Formula; Space group; Theory; Calculated band gap [eV]; experimental value
rubidium azide; P4/mmm; HSE06@PBE; 4.96; -
tungsten molybdenum oxide WMoO6; P4mm; HSE06@PBE; 1.81; -
sodium silver telluride Na5AgTe3; P-62m; LAK; 1.31; -
ZrSSe; P63mc; HSE06@PBE; 1.57; ZrSSe (alloy, P-3m1): band gap = 1.32 eV (optical absorption)